DFT results

Compound; Symmetry; Case; Theory; Remark; Result; experiment
Ag1 Br5 Ca2; C2/c, #15; -; M06-SX; -; theoretical direct band gap 3.829 eV; -
Ca4N2BrI; R-3m; -; LDA; -; E_form -1.7 eV/atom; -
C2 Ge1 Si1; P-6m2, #187; at 6 GPa; GFN1-xTB (tight binding); -; V/N 15 Å³/atom; -
CrB-type YCo; Cmcm; -; PBEsol; -; "mean density of states in a window of roughly ±0.2 eV centred on EF 0.963 states/eV per atom; average Fermi velocity 1.734 10⁵ m/s"; -
Cl6 In2 Pb1 Sr1; R3, #146; -; PBEsol; -; "elastic constant C13 15.63 GPa; elastic constant C33 15.83 GPa; elastic constant C44 7.13 GPa; Voigt-Reuss-Hill Poisson ratio ν_VRH 0.381; polycrystalline longitudinal sound velocity 2.561 km/s; transverse acoustic velocity vT in polycrystalline form 1.123 km/s"; -
Te1 Zr1; P4/nmm, #129; -2.4% biaxial strain in the (001) plane; vdW-DF3-opt1; without LO-TO splitting; highest Γ-point phonon frequency 200 cm-1; -
Ge1 Ir1 Ti1; P-6m2, #187; -; HSE06; -; "mean density of states in a window of roughly ±0.2 eV centred on EF 0.493 states/eV per atom; average Fermi velocity 5.688 10⁵ m/s; Hill shear modulus 88.17 GPa; polycrystalline Young's modulus (Hill) 233.3 GPa; elastic constant C11 405.1 GPa; elastic constant C12 238.8 GPa"; -
Cs1 H2 N1; P1, #1; -; PBEsol; -; E_form -0.4 eV/atom; Cs1 H2 N1 (P4/nmm): formation enthalpy = -118.4 kJ/mol (powder, 298.15 K, National Bureau of Standards selected thermochemical value)